DFT results

HISS run on hexagonal SnMn in P6/mmm, (10-10) face, 16.9 Å film finished: net magnetic moment = 1.97 μB per atom
HSE06 run on monoclinic AgAu3Sr2 in Cm (remark: doubtful: it includes the strain energy of another functional's geometry) finished: formation energy = -0.60 eV per atom
r²SCAN+D3(BJ)-ATM+SOC run on monoclinic ordered MoS1.25Se0.5Te0.25 in Pm, 2D sheet, 3 layers finished: mean electron effective mass = 0.49 electron masses
r2SCAN run on tetragonal NbFeLaBaO6 in I-4, S substitutional on O (6-fold site), 1 in 24 (remark: doubtful: the cells may be in different spin or electronic states, so their differences needn't come from the stated change) finished: density of states within about 0.4 eV of the Fermi level = 0.109 states/eV per atom, largest spin moment on one atom = 3.590 μB
HSE06+D3(BJ) run on monoclinic PdPt5Te12 in C2/m, neutral Pt vacancy (site 2 of 3), 36-atom cell finished: density of states within about 0.4 eV of the Fermi level = 0.290 states/eV per atom
HSE06 run on trigonal Sn2Ca6O in P-3m1, (10-10) face, 11.9 Å film finished: computed smallest direct gap = 0.607 eV
r²SCAN+D3(BJ) run on monoclinic As2Se3 in C2/m, 2D sheet, 2 layers finished: electron affinity = 4.40 eV
LDA run on TaNbMo2S8 in Pmm2, Fe substituting for Nb, 1 in 4 finished: density of states within about 0.4 eV of the Fermi level = 0.256 states/eV per atom
r2SCAN run on monoclinic TaLaO4 in P21/c, Hf substitutional on La, 1 in 4 finished: lattice constant a = 7.689 Å, lattice constant b = 5.441 Å, lattice constant c = 7.697 Å, mean distance from the doped site to its 8 nearest neighbours = 2.360 Å, change in volume per atom = -3.524 %
MS0 run on hexagonal ZnMg5 in P-6m2 finished: density of states within about 0.2 eV of the Fermi level = 0.348 states/eV per atom
r²SCAN+D4 run on AgAl3As2Te2 in P-4m2, Zn substituting for Ag, 1 in 4 (remark: doubtful: it includes the strain energy of another functional's geometry) finished: substitution energy = 0.68 eV
PBEsol run on orthorhombic SnZnBa in Cmc21 finished: volume = 30.4 Å³ per atom [experiment: SnZnBa (P63/mmc): volume 31.37 Å³/atom (diffraction)]